Simulation summary

r²SCAN run on Li2In2GeSe6 (#9) finished: cohesive energy E_coh = 3.29 eV atom⁻¹
r2SCAN+rVV10 run on rock-salt EuTe (Fm-3m) finished: zone-center TO phonon frequency = 116 cm⁻¹ [experiment: zone-centre TO phonon = 102.3 cm⁻¹ (IR measurements)]
r2SCAN+rVV10, corrected for spin-orbit coupling run on cubic antimony(III) oxide finished: formation energy from the elements = -1.43 eV atom⁻¹ [experiment: formation enthalpy = -344.3 kcal/mol for Sb4O6, or -1.493 eV/atom (senarmontite, 298 K)]
GGA-PBE run on rock-salt AgCl (Fm-3m) finished: average volume per atom = 22.1 A^3/atom [experiment: volume = 21.33 Å³/atom (diffraction)]
PBE0 run on CoB (Pnma) finished: formation energy from the elements = -0.04 eV atom⁻¹
HSE06+D3 run on Ba2BiInS5 (barium bismuth indium sulfide) (#36) finished: calculated lowest direct bandgap = 2.83 eV
HSE06 run on Th7Rh3 intermetallic (#186) finished: average volume per atom = 27.2 A^3/atom [experiment: volume = 27.40 Å³/atom (diffraction)]
vdW-DF3-opt2 run on cubic GaMo4S8 finished: Mo spin magnetic moment m_s = 0.15 μ_B
LDA run on goslarite (ZnSO4·7H2O) finished: compression modulus = 36 GPa
r²SCAN run on IrGe (iridium germanide) (#62) finished: average volume per atom = 15.7 A^3/atom [experiment: volume = 15.37 Å³/atom (diffraction)]
rVV10 run on gadolinium aluminate perovskite (#62) finished: elastic constant C33 = 354 GPa, elastic constant C44 = 131 GPa, elastic constant C66 = 145 GPa
revPBE+D3 run on Sr2YbNbO6 (P21/c) finished: lattice parameter along the a axis = 5.797 Å, lattice constant b = 5.848 Å, unit-cell parameter c = 10.028 Å, crystallographic angle β = 125.09 ° [experiment: a = 5.79, b = 5.817 Å (295 K, neutron powder diffraction, on the paper's own axes)]